Calculated properties

Calculations on Nb2W2SSe7 [Pm] (-2% biaxial strain in the (001) plane) with PBE yield an electronic DOS in a window of about ±0.4 eV centered on the Fermi energy of 0.456 states/eV per atom. With r2SCAN, we obtain for WMo7N8 [Cm] (-3% biaxial strain in the (010) plane) an electronic DOS in a window of about ±0.4 eV centered on the Fermi energy of 0.350 states/eV per atom, an E<sub>strained</sub> − E<sub>unstrained</sub> of 37.82 meV atom⁻¹ and an average in-plane stress (tensile positive) of -19.88 GPa. Calculations on HfSi<sub>8</sub>Ti<sub>4</sub>Zr<sub>3</sub> [#25] with revPBE yield an electronic DOS in a window of about ±0.4 eV centered on the Fermi energy of 0.584 states/eV per atom. With r2SCAN, we obtain for C<sub>4</sub>Ge<sub>3</sub>Si<sub>5</sub> [#6] an electronic DOS in a window of about ±0.4 eV centered on the Fermi energy of 0.159 states/eV per atom. With PBE, we obtain for Al<sub>5</sub>GaTi<sub>6</sub> [#12] an electronic DOS in a window of about ±0.4 eV centered on the Fermi energy of 0.855 states/eV per atom. With PBE, we obtain for AlB<sub>2</sub>InSb<sub>4</sub> [#115] (under biaxial strain of +2% in the (110) plane) an electronic DOS in a window of about ±0.4 eV centered on the Fermi energy of 0.158 states/eV per atom, an E<sub>strained</sub> − E<sub>unstrained</sub> of 5.779 meV atom⁻¹ and an average in-plane stress (tensile positive) of 1.766 GPa. Calculations on TiMo3S8 [P-6m2] with LDA yield an electronic DOS in a window of about ±0.4 eV centered on the Fermi energy of 0.140 states/eV per atom. Calculations on Mn2PtNi9 [P4/mmm] with WC yield an electronic DOS in a window of about ±0.4 eV centered on the Fermi energy of 1.259 states/eV per atom, a spin polarisation in the vicinity of the Fermi level of -21.52 % and a maximum spin magnetic moment on a single atom of 3.264 μB. Calculations on CNTa<sub>4</sub> [#149] with PBEsol yield an electronic DOS in a window of about ±0.4 eV centered on the Fermi energy of 0.324 states/eV per atom. With PBE+D3(BJ), we obtain for NbWS3Te [Pm] (+1% biaxial strain in the (001) plane) (remark: doubtful) an electronic DOS in a window of about ±0.4 eV centered on the Fermi energy of 0.478 states/eV per atom. Calculations on orthorhombic dimolybdenum carbide ([100] axis strained uniaxially by +3%) with r2SCAN yield an electronic DOS in a window of about ±0.4 eV centered on the Fermi energy of 0.586 states/eV per atom. Calculations on tin (Sn) [#69] with LDA yield an electronic DOS in a window of about ±0.4 eV centered on the Fermi energy of 0.547 states/eV per atom. Calculations on Mo<sub>3</sub>NbS<sub>8</sub> [#44] ([100] axis strained uniaxially by -1.6%) with GFN1-xTB (tight binding) yield an electronic DOS in a window of about ±0.4 eV centered on the Fermi energy of 0.307 states/eV per atom, an E<sub>strained</sub> − E<sub>unstrained</sub> of 1.696 meV atom⁻¹ and a longitudinal stress in uniaxial tension (+) or compression (−) of -2.216 GPa. Calculations on a sheet of CuO with PBEsol yield an electronic DOS in a window of about ±0.4 eV centered on the Fermi energy of 0.449 states/eV per atom. Calculations on CoSiTi [#62] with PBEsol yield an electronic DOS in a window of about ±0.4 eV centered on the Fermi energy of 0.785 states/eV per atom. Calculations on Ta3AlC2 [P63/mmc] with r²SCAN+rVV10 yield an electronic DOS in a window of about ±0.4 eV centered on the Fermi energy of 0.181 states/eV per atom. With BLYP, we obtain for CHfN<sub>2</sub>Ti<sub>2</sub> [#71] an electronic DOS in a window of about ±0.4 eV centered on the Fermi energy of 0.334 states/eV per atom. Calculations on CNNbZr [#99] ([001] axis strained uniaxially by -3%) with PW91 yield an electronic DOS in a window of about ±0.4 eV centered on the Fermi energy of 0.377 states/eV per atom. In the lab, Mn3NSn (Pm-3m) shows an ordered moment of 2.5 μB (powder, for Mn, 250 K, neutron diffraction). With PBE, we obtain for Mn<sub>3</sub>NSn [#166] an electronic DOS in a window of about ±0.4 eV centered on the Fermi energy of 0.686 states/eV per atom and a maximum spin magnetic moment on a single atom of 2.306 μB. With PW91, we obtain for TiTaNbN3 [Pmm2] an electronic DOS in a window of about ±0.4 eV centered on the Fermi energy of 0.432 states/eV per atom. With r2SCAN, we obtain for C<sub>3</sub>Ge<sub>3</sub>NbSi<sub>5</sub> [#156] an electronic DOS in a window of about ±0.4 eV centered on the Fermi energy of 0.257 states/eV per atom. Calculations on Ge<sub>2</sub>HfSi<sub>6</sub>Ti<sub>3</sub> [#3] (under biaxial strain of -0.75% in the (001) plane) with PBE yield an electronic DOS in a window of about ±0.4 eV centered on the Fermi energy of 0.362 states/eV per atom, an E<sub>strained</sub> − E<sub>unstrained</sub> of 1.819 meV atom⁻¹ and an average in-plane stress (tensile positive) of -2.295 GPa. Calculations on CuNi4GaSe8 [F-43m] (+1.5% biaxial strain in the (110) plane, other dimensions held) with r2SCAN yield an electronic DOS in a window of about ±0.4 eV centered on the Fermi energy of 0.583 states/eV per atom. Calculations on CoRu<sub>2</sub>Sn [#123] with optB88-vdW yield an electronic DOS in a window of about ±0.4 eV centered on the Fermi energy of 1.362 states/eV per atom, a spin polarisation in the vicinity of the Fermi level of -22.47 % and a maximum spin magnetic moment on a single atom of 1.717 μB. With PW91, we obtain for CHf<sub>4</sub>N<sub>5</sub>Ti<sub>2</sub> [#164] an electronic DOS in a window of about ±0.4 eV centered on the Fermi energy of 0.298 states/eV per atom. With vdW-DF2, we obtain for Mn<sub>2</sub>S<sub>3</sub>Zn [#15] (remark: not the ground state) an electronic DOS in a window of about ±0.4 eV centered on the Fermi energy of 0.498 states/eV per atom, a spin polarisation in the vicinity of the Fermi level of -24.18 % and a maximum spin magnetic moment on a single atom of 4.189 μB. With SCAN, we obtain for L10 IrMn [P4/mmm] an electronic DOS in a window of about ±0.4 eV centered on the Fermi energy of 1.044 states/eV per atom and a maximum spin magnetic moment on a single atom of 3.151 μB. Calculations on HfVS4 [C2/m] (spins ferromagnetic) with PBE+D3(BJ) yield an electronic DOS in a window of about ±0.4 eV centered on the Fermi energy of 0.491 states/eV per atom, a spin polarisation in the vicinity of the Fermi level of 69.46 % and a maximum spin magnetic moment on a single atom of 1.016 μB. Calculations on Cu<sub>3</sub>S<sub>2</sub>Se [#187] ([0001] axis strained uniaxially by +2.4%) with PBEsol yield an electronic DOS in a window of about ±0.4 eV centered on the Fermi energy of 0.302 states/eV per atom and an E<sub>strained</sub> − E<sub>unstrained</sub> of 3.728 meV atom⁻¹. With PBEsol, we obtain for CoNiSi<sub>4</sub> [#12] (+3% strain along [001], no Poisson relaxation) an electronic DOS in a window of about ±0.4 eV centered on the Fermi energy of 0.213 states/eV per atom. With PBE, we obtain for W2Co2CS [Pmn21] (+3% uniaxial strain along [010], other dimensions held) an electronic DOS in a window of about ±0.4 eV centered on the Fermi energy of 0.660 states/eV per atom, an E<sub>strained</sub> − E<sub>unstrained</sub> of 10.85 meV atom⁻¹ and a longitudinal stress in uniaxial tension (+) or compression (−) of 9.746 GPa. With PBE, we obtain for RuSiTi [#62] (under +3% shear between [001] and [010]) an electronic DOS in a window of about ±0.4 eV centered on the Fermi energy of 0.612 states/eV per atom, an E<sub>strained</sub> − E<sub>unstrained</sub> of 4.225 meV atom⁻¹ and a shear stress σ<sub>s</sub> of 3.040 GPa.